First-principles data

NiTi2N2 (space group I4/mmm); r²SCAN; bulk modulus K 256 GPa
Mg2SiO4 (space group Cmc21); r²SCAN; atomic volume 8.7 Å^3/atom; vs expt.: Mg2SiO4 (Pnma): volume 10.37 Å³/atom (298 K, diffraction)
PbIBr (lead bromoiodide) (space group Pnma, #62); r²SCAN; r2SCAN electronic dielectric constant 6.77
zinc tungsten molybdenum oxide (ZnWMoO7) (space group P21, #4); r²SCAN; density 6.18 g/cm^3; atomization energy per atom 5.54 eV atom⁻¹